Simulation summary

formula  space group  case  lab value  functional  remark  result
NiZn3Sr2Si4N2  C222  -  -  DFT (r2SCAN)  -  average nearest-neighbor distance around Zn (CN = 4) 2.447 Å
AlAuS2  I4/mcm  -  -  AM05  -  electronic density of states near the Fermi level (within about 0.2 eV) 0.165 states/eV per atom
barium hafnium sulfide  Cmmm  -  -  TASK  doubtful  effective mass of electrons 0.34 m_0
2H-copper aluminum oxide  -  ε_biax = -2% in the (11-20) plane  unstrained CuAlO2 (P63/mmc): volume 9.99 Å³/atom (diffraction)  DFT (r2SCAN)  -  cell volume per atom 10 Å³/atom
Li2ScO6Cl  R-3  -  -  DFT (r2SCAN)  -  cell volume per atom 9 Å³/atom
Ir3Ru  I4/mmm  -  -  DFT (r2SCAN)  -  lattice parameter along the a axis 3.827 Å; c 7.658 Å; D_calc 20.07 g/cm³; avg. NN distance r_NN 2.706 Å
Ru2HfSb  P4/mmm  -  -  DFT-PBEsol  -  directionally averaged resistivity–mean free path product 19.86 10⁻¹⁶ Ω m²; resistivity–mean free path product in the basal plane 34.58 10⁻¹⁶ Ω m²; c-axis resistivity–mean free path product 10.73 10⁻¹⁶ Ω m²; Poisson's ratio (Voigt–Reuss–Hill average) 0.321; longitudinal sound speed in the polycrystalline material 5.075 km/s; polycrystalline shear wave velocity 2.606 km/s
Ga5As4Sb  R3m  -  -  PET-OMAD-S (machine-learned potential)  -  frequency of the lowest Γ-point optical mode (negative values denote imaginary frequencies) 37.09 1/cm
Sc3GaSe3Te3  Pm  -  -  r2SCAN+rVV10  -  hole effective mass m_h* harmonically averaged over directions 0.539 m_0
rubidium tetrabromopalladate  I4/mmm  -  -  DFT-PBEsol  -  low-frequency dielectric constant 5
AlInNa2SeS3  P1  -  -  DFT (r2SCAN)  -  cell volume per atom 25 Å³/atom
CuPtPd2  P4/mmm  -  -  DFT (r2SCAN)  -  frequency of the lowest Γ-point optical mode (negative values denote imaginary frequencies) 94.14 1/cm
Pb3ZnSTe3  R3m  -  -  DFT (r2SCAN)  -  ΔE_f -0.5 eV/atom
BTe  P-3m1  -  -  r2SCAN+D3(BJ)  -  cell volume per atom 21 Å³/atom
SiGe  P3m1  -  Si0.5Ge0.5 (diamond-type random alloy, Fd-3m): highest zone-centre phonon 490 cm⁻¹ (film, 300 K, Raman scattering)  GFN1-xTB (tight binding)  without LO-TO splitting  top zone-centre optical mode 333 1/cm
CdI2-type hafnium diselenide  -  pressurized to 1 GPa  -  r2SCAN+D3(BJ)  -  frequency of the lowest Γ-point optical mode (negative values denote imaginary frequencies) 109.1 1/cm
Al2GaIn2P5  I-4m2  sheared by +1.5% between the [110] and [001] axes  -  RS-DDH  -  theoretical band-gap energy 2.2 eV
CsHO  Cmc21  -  -  DD-RSH-CAM  -  theoretical band-gap energy 7.7 eV
Cu3Ba2P  Pmm2  -  -  hybrid DFT (HSE06)  doubtful: it includes the strain energy of another functional's geometry  ΔE_f -0.4 eV/atom
Ga2CdPt2  P-3m1  -  -  DFT-PBEsol  -  cell volume per atom 17 Å³/atom
RbAcSe2  P63/mmc  on the lattice of RbAcTe2  -  DFT (r2SCAN)  without LO-TO splitting  top zone-centre optical mode 145 1/cm
Nb2TiSiC4  P3m1  -  -  PET-OMat-S (machine-learned potential)  -  bulk modulus K 174 GPa
PtPdSr2Ge6  Amm2  -  -  SevenNet-l3i5 (machine-learned potential)  -  polycrystalline shear wave velocity 1.532 km/s; Debye characteristic temperature from elastic data 185.8 K
KNa2CdH5  Immm  -  -  DFT-PBEsol  -  effective mass of electrons 0.36 m_0
ScY3O6  R-3  under uniaxial strain of +2% in the [11-20] direction  -  optB88-vdW  -  theoretical band-gap energy 4.6 eV
ZnHg2CdTe4  P-4m2  ε_biax = +2% in the (110) plane  -  PET-OMat-S (machine-learned potential)  -  E_strain 3.349 meV/atom; mean in-plane stress σ_∥ (positive = tensile) 0.768 GPa
SrZnGa2O5  C2  -  -  DFT (LDA)  -  effective mass of electrons 0.24 m_0
GaIn6P2As5  R3m  -  -  r2SCAN0  -  theoretical smallest valence-to-conduction band gap at the same k-point 1.159 eV
ZrTeS4  P2/m  sheared by +1.8% between the [100] and [010] axes  -  r2SCAN+D3(BJ)  -  E_strain 0.226 meV/atom; shear stress σ_s 0.169 GPa
Zn4SeS2Te  I-4  ε_biax = -2% in the (100) plane  -  HISS  -  theoretical band-gap energy 3.0 eV
Na2KP  Fm-3m  -  -  DFT-PBEsol  without LO-TO splitting  top zone-centre optical mode 168 1/cm
Zr3HfY4Sb4  C2/m  -  -  r2SCAN+rVV10  -  cell volume per atom 25 Å³/atom